yttrium dititanate [#12] by HSE06 → high-frequency dielectric constant 3.61, index of refraction 1.90, birefringence magnitude 0.063, normal-incidence reflectivity from ε∞ 0.096, electronic polarizability 18.0 Å³ per formula unit; vs lab value: Y2Ti2O7 (Fd-3m): refractive index = 2.34 (quoted bulk value)
delafossite SmCuO2 by r²SCAN → high-frequency dielectric constant 4.66, ε_ion 6.62, index of refraction 2.16, birefringence magnitude 0.151, normal-incidence reflectivity from ε∞ 0.135, electronic polarizability 8.65 Å³ per formula unit
β-lithium metatitanate by r²SCAN → high-frequency dielectric constant 4.38, ε_ion 26.1, index of refraction 2.09, birefringence magnitude 0.326, normal-incidence reflectivity from ε∞ 0.125, electronic polarizability 6.67 Å³ per formula unit
Cu1 In1 S1 Se2 Zr1 [#63] by r²SCAN → high-frequency dielectric constant 13.6, ε_ion 46.1, index of refraction 3.69, birefringence magnitude 0.309, normal-incidence reflectivity from ε∞ 0.329, electronic polarizability 25.9 Å³ per formula unit
LaAgP4O12 [P21/c] by HSE06 → high-frequency dielectric constant 2.67, index of refraction 1.63, birefringence magnitude 0.018, normal-incidence reflectivity from ε∞ 0.058, electronic polarizability 20.8 Å³ per formula unit
Cd2 Sb2 Sr1 [#164] by HSE06 → high-frequency dielectric constant 12.1, index of refraction 3.47, birefringence magnitude 0.216, normal-incidence reflectivity from ε∞ 0.306, electronic polarizability 28.4 Å³ per formula unit
In1 Na5 S4 [#11] by r²SCAN → high-frequency dielectric constant 3.72, ε_ion 5.33, index of refraction 1.93, birefringence magnitude 0.042, normal-incidence reflectivity from ε∞ 0.100, electronic polarizability 26.3 Å³ per formula unit
Co1 Mo1 O6 Te1 [#18] by r2SCAN+U+rVV10 and HSE06 → high-frequency dielectric constant 4.43, ε_ion 10.1, index of refraction 2.11, birefringence magnitude 0.247, normal-incidence reflectivity from ε∞ 0.127, electronic polarizability 14.7 Å³ per formula unit
Cs2Mg(SCN)4·2H2O [C2/c] by HSE06 → high-frequency dielectric constant 2.83, index of refraction 1.68, birefringence magnitude 0.168, normal-incidence reflectivity from ε∞ 0.065, electronic polarizability 32.5 Å³ per formula unit
Ba3 S5 Si1 [#140] by r2SCAN and r2SCAN+rVV10 → high-frequency dielectric constant 4.85, ε_ion 9.13, index of refraction 2.20, birefringence magnitude 0.015, normal-incidence reflectivity from ε∞ 0.141, electronic polarizability 32.1 Å³ per formula unit
Ag1 Sb1 Sr1 [#194] by r2SCAN and r2SCAN+rVV10 → high-frequency dielectric constant 12.9, ε_ion 10.6, index of refraction 3.59, birefringence magnitude 0.676, normal-incidence reflectivity from ε∞ 0.319, electronic polarizability 16.0 Å³ per formula unit
Ag1 Bi1 P2 S6 [#2] by HSE06 → high-frequency dielectric constant 7.11, index of refraction 2.67, birefringence magnitude 0.355, normal-incidence reflectivity from ε∞ 0.207, electronic polarizability 35.1 Å³ per formula unit
lanthanum aluminate [#63] by r²SCAN → high-frequency dielectric constant 3.35, ε_ion 10.2, index of refraction 1.83, birefringence magnitude 0.014, normal-incidence reflectivity from ε∞ 0.086, electronic polarizability 7.76 Å³ per formula unit; vs lab value: LaAlO3 (R-3c): refractive index = 2 (single crystal, at 611 nm); LaAlO3 (phase not stated): electronic permittivity = 4
Br2 H1 La1 [#194] by r2SCAN and r2SCAN+rVV10 → high-frequency dielectric constant 4.07, ε_ion 2.96, index of refraction 2.02, birefringence magnitude 0.230, normal-incidence reflectivity from ε∞ 0.114, electronic polarizability 12.2 Å³ per formula unit
S3 Sn1 Zr1 [#62] by r2SCAN and r2SCAN+rVV10 → high-frequency dielectric constant 8.49, ε_ion 14.2, index of refraction 2.91, birefringence magnitude 0.230, normal-incidence reflectivity from ε∞ 0.239, electronic polarizability 20.4 Å³ per formula unit
6H-rubidium magnesium hydride by HSE06 → high-frequency dielectric constant 3.32, index of refraction 1.82, birefringence magnitude 0.006, normal-incidence reflectivity from ε∞ 0.085, electronic polarizability 7.42 Å³ per formula unit
Cs2 O14 Te2 U3 [#2] by HSE06 → high-frequency dielectric constant 3.16, index of refraction 1.78, birefringence magnitude 0.223, normal-incidence reflectivity from ε∞ 0.078, electronic polarizability 41.5 Å³ per formula unit
Y2Si2O7 [Pnma] by r²SCAN → high-frequency dielectric constant 3.12, ε_ion 6.57, index of refraction 1.77, birefringence magnitude 0.012, normal-incidence reflectivity from ε∞ 0.077, electronic polarizability 13.9 Å³ per formula unit; vs lab value: Y2Si2O7 (phase not stated): refractive index = 1.738 (at 589 nm, middle principal value)
Nb1 Pt2 Sc1 Sn2 [#31] by r²SCAN → high-frequency dielectric constant 17.5, ε_ion 4.80, index of refraction 4.19, birefringence magnitude 0.041, normal-incidence reflectivity from ε∞ 0.378, electronic polarizability 25.2 Å³ per formula unit
Cs2SiP2 [Ibam] by r2SCAN and r2SCAN+rVV10 → high-frequency dielectric constant 5.20, ε_ion 3.93, index of refraction 2.28, birefringence magnitude 0.443, normal-incidence reflectivity from ε∞ 0.152, electronic polarizability 22.5 Å³ per formula unit
K3 N1 O3 [#108] by HSE06 → high-frequency dielectric constant 2.66, index of refraction 1.63, birefringence magnitude 0.032, normal-incidence reflectivity from ε∞ 0.058, electronic polarizability 11.3 Å³ per formula unit
zinc hydroxyfluoride [#62] by HSE06 → high-frequency dielectric constant 2.61, index of refraction 1.61, birefringence magnitude 0.039, normal-incidence reflectivity from ε∞ 0.055, electronic polarizability 3.11 Å³ per formula unit
Ba3 Ir1 O6 Zn1 [#15] by HSE06 → high-frequency dielectric constant 4.56, index of refraction 2.13, birefringence magnitude 0.164, normal-incidence reflectivity from ε∞ 0.131, electronic polarizability 22.1 Å³ per formula unit
Ca11(CN2)2N6 [P42/mnm] by r²SCAN → high-frequency dielectric constant 5.01, ε_ion 10.5, index of refraction 2.24, birefringence magnitude 0.117, normal-incidence reflectivity from ε∞ 0.146, electronic polarizability 51.2 Å³ per formula unit
B2 Fe1 O4 [#2] by r2SCAN+U and HSE06 → high-frequency dielectric constant 3.36, ε_ion 5.70, index of refraction 1.83, birefringence magnitude 0.050, normal-incidence reflectivity from ε∞ 0.086, electronic polarizability 5.96 Å³ per formula unit
F4 Mn1 Sr1 [#88] by HSE06 → high-frequency dielectric constant 2.18, index of refraction 1.48, birefringence magnitude 0.003, normal-incidence reflectivity from ε∞ 0.037, electronic polarizability 5.93 Å³ per formula unit
Cd1 Cu2 O4 [#141] by HSE06 → high-frequency dielectric constant 5.53, index of refraction 2.35, birefringence magnitude 0.765, normal-incidence reflectivity from ε∞ 0.162, electronic polarizability 12.3 Å³ per formula unit
Ba2 F8 W1 [#12] by r2SCAN+U and HSE06 (remark: has imaginary modes) → high-frequency dielectric constant 2.18, index of refraction 1.48, birefringence magnitude 0.050, normal-incidence reflectivity from ε∞ 0.037, electronic polarizability 13.6 Å³ per formula unit, highest polar LO phonon frequency 619 cm-1
B1 Ca1 O4 Y1 [#62] by r²SCAN → high-frequency dielectric constant 3.14, ε_ion 6.97, index of refraction 1.77, birefringence magnitude 0.046, normal-incidence reflectivity from ε∞ 0.077, electronic polarizability 8.91 Å³ per formula unit
Ba2 Eu1 Nb1 O6 [#15] by r2SCAN and HSE06 → high-frequency dielectric constant 4.31, ε_ion 38.6, index of refraction 2.08, birefringence magnitude 0.013, normal-incidence reflectivity from ε∞ 0.122, electronic polarizability 19.4 Å³ per formula unit
winstanleyite (titanium tellurite) by r²SCAN → high-frequency dielectric constant 5.12, ε_ion 59.4, index of refraction 2.26, birefringence magnitude 0.000, normal-incidence reflectivity from ε∞ 0.150, electronic polarizability 23.4 Å³ per formula unit; vs lab value: refractive index = 2.34 (winstanleyite, at 589 nm)
lithium chromium pyrophosphate [#4] by r2SCAN+U and HSE06 → high-frequency dielectric constant 2.82, ε_ion 3.37, index of refraction 1.68, birefringence magnitude 0.050, normal-incidence reflectivity from ε∞ 0.064, electronic polarizability 11.3 Å³ per formula unit